Computed values

Measurements on unstrained Sr2ZnTeO6 (C2/m) find a band gap of 4.14 eV (powder, 298 K, diffuse reflectance). Within HSE06@PBE, Sr₂ZnTeO₆ (C2/m) (biaxial ε∥ = +1.5%, (001) plane) is found to have a computed electronic band gap of 3.04 eV.

InGe₂SbTe₅ (P3m1) was studied in rev-vdW-DF2, where its ΔEf equals -0.15 eV atom⁻¹.

As measured, NbS2 (3-layer polytype, R3m) has a highest zone-centre phonon of 450 cm⁻¹ (Raman spectroscopy). Within PBE+D3(BJ), NbS₂ (P6₃/mmc) (remark: without LO-TO splitting) is found to have a highest optical phonon frequency at Γ of 410 1/cm.

L10 PtPd (P4/mmm) (biaxial ε∥ = -0.5%, (001) plane) was studied in DFT-PBEsol, where its volume per atom equals 14.7 Å³/atom.

Experiment gives BaSrTi2O6 (alloy, Pm-3m) a smallest direct gap of 3.96 eV (film, optical transmittance). BaSrTi2O6 (P4mm) (+1.5% biaxial strain in the (001) plane) was studied in rSCAN, where its computed smallest valence-to-conduction band gap at the same k-point equals 2.398 eV.

When WS2 (R3m) is measured, the volume is 17.74 Å³/atom (diffraction). 3R-WS2 (R3m) was studied in PBE+D3(BJ), where its volume per atom equals 17.4 Å³/atom.

Within AM05, MnFe3 (P2/m) (+3.38% shear strain between [001] and [010]) is found to have a density of states within about 0.2 eV of the Fermi energy of 1.077 states/eV per atom, an average vF of 2.490 10⁵ m/s, a spin polarization near EF of 43.65 % and a max. atomic spin moment ms of 2.174 μB.

ZrTiSi4 (Amm2) (+2% biaxial strain in the (001) plane) was studied in DFT-PBEsol, where its volume per atom equals 15.5 Å³/atom.

BiCoO₂F₂ (C2/c) was studied in PBE+U, where its unit-cell edge length a equals 11.46 Å, its unit-cell edge length b equals 5.226 Å, its lattice constant c equals 5.645 Å and its conventional unit-cell parameter β equals 107.1 deg.

Within DFT-PBE, Zn₄SSe₂Te (I4̄) (under uniaxial strain of +0.75% in the [100] direction) is found to have a lattice constant c of 11.50 Å, a mass density of 4.982 g/cm³, an average nearest-neighbour interatomic distance of 2.450 Å, a minimum distance from Te to its nearest neighbors of 2.627 Å, a longest Te–neighbour distance in the first coordination sphere of 2.628 Å and an average lateral strain of -0.268 %.

SnSiO₄ (Cmmm) (biaxial ε∥ = +2.4%, (001) plane) was studied in PET-OMAD-S (machine-learned potential), where its volume per atom equals 10.3 Å³/atom.

Nb₅C₂N₃ (Immm) (biaxial ε∥ = -2.4%, (001) plane) was studied in PET-OMAD-S (machine-learned potential), where its E_strain equals 21.98 meV atom⁻¹ and its avg. in-plane stress (+ = tension) equals -13.93 GPa.

rock salt YN was studied in DFT (LDA) (remark: without LO-TO splitting), where its highest optical phonon frequency at Γ equals 193 1/cm.

TaZr2MoB8 (Pmmm) was studied in DFT-r2SCAN, where its density of states within about 0.4 eV of the Fermi energy equals 0.272 states/eV per atom.

Within CHGNet 0.3.0 (machine-learned potential), ferroelectric orthorhombic ZrO₂ (biaxial ε∥ = -1%, (001) plane) is found to have an E_strain of 2.196 meV atom⁻¹ and an avg. in-plane stress (+ = tension) of -3.114 GPa.

Sn4SSe3 (Pm) was studied in DFT (LDA), where its mh* (harmonic average over directions) equals 0.353 m_e.

Tl2As2HfS6 (P-3) was studied in PET-MAD-S 1.6 (machine-learned potential), where its single-crystal elastic constant C44 equals 9.92 GPa, its VRH Poisson's ratio equals 0.298, its longitudinal acoustic velocity (polycrystalline average) equals 3.073 km/s, its transverse sound velocity vt of the polycrystalline aggregate equals 1.647 km/s and its Debye temperature from elastic constants equals 184.7 K.

Within DFT-PBE, ZrHfN₂ (Pmmn) (under uniaxial strain of -2.25% in the [010] direction) is found to have a computed electronic band gap of 0.00 eV.

Experiment gives CdTe (F-43m) a volume of 34.01 Å³/atom (diffraction). hexagonal CdTe was studied in DFT-PBE, where its volume per atom equals 36.3 Å³/atom.

Within DFT-r2SCAN, GaAl₅Sb₆ (P3m1) is found to have a computed electronic band gap of 1.00 eV.

Within DFT-r2SCAN, Cu₄PdNiSn₂ (Pmm2) (biaxial ε∥ = -1%, (001) plane) is found to have a volume per atom of 14.0 Å³/atom.

Ga₂AlP₃ (P3m1) (using the Ga₂AlAs₃ cell parameters) was studied in PET-MAD-S 1.6+D3(BJ) (machine-learned potential), where its Hill-averaged shear modulus GH equals 44.20 GPa, its Young's modulus E in the Hill approximation equals 102.8 GPa, its single-crystal elastic constant C11 equals 116.3 GPa, its single-crystal elastic constant C12 equals 21.74 GPa, its single-crystal elastic constant C13 equals 14.45 GPa and its single-crystal elastic constant C33 equals 123.7 GPa.

Nb₂VRe (P2/m) (+2% [010] uniaxial strain, lateral dimensions fixed) was studied in DFT-PBEsol, where its density of states within about 0.2 eV of the Fermi energy equals 0.787 states/eV per atom, its average vF equals 4.824 10⁵ m/s, its E_strain equals 6.826 meV atom⁻¹ and its longitudinal stress in uniaxial tension (+) or compression (−) equals 6.724 GPa.

Within GW (G0W0@PBEsol), tetragonal PbTiO3 (P4mm) (-1.5% uniaxial strain along [100]) is found to have a computed smallest valence-to-conduction band gap at the same k-point of 4.452 eV.

Within PBE+D3, Mg₂ZnO₃ (Immm) is found to have a computed smallest valence-to-conduction band gap at the same k-point of 3.329 eV.

As measured, Ta2Ni (I4/mcm) has a = 6.216, c = 4.872 Å (diffraction). Within DFT-PBE, CuAl2-type Ta₂Ni is found to have a unit-cell edge length a of 6.231 Å, a lattice constant c of 4.863 Å, a mass density of 14.79 g/cm³ and an average nearest-neighbour interatomic distance of 2.572 Å.

Within DFT-PBEsol, TiPt₃Si₃Ge (Pm) (under uniaxial strain of +1% in the [010] direction) is found to have a density of states within about 0.2 eV of the Fermi energy of 0.543 states/eV per atom.

Within DFT-PBEsol, Ba₂SrP₂O₈ (R3̄m) is found to have a ΔEf of -3.01 eV atom⁻¹.

InAlO₃ (R3c) (biaxial ε∥ = -1%, (0001) plane) was studied in HSE06@PBE, where its computed smallest valence-to-conduction band gap at the same k-point equals 4.135 eV.

Within DFT-PBEsol, CdZn4O5 (Cm) (+0.8% biaxial strain in the (001) plane) is found to have a unit-cell edge length a of 11.01 Å, a unit-cell edge length b of 3.303 Å, a lattice constant c of 8.072 Å, a mass density of 5.956 g/cm³, an average nearest-neighbour interatomic distance of 1.994 Å and a minimum distance from Zn to its nearest neighbors of 1.961 Å.

GaAlAs₂ (Pmc2₁) was studied in HSE06@PBE, where its computed electronic band gap equals 1.69 eV.

Ni₂AlO₄ (Fd3̄m) was studied in AM05, where its magnetization M equals 0.43 Bohr magnetons per atom.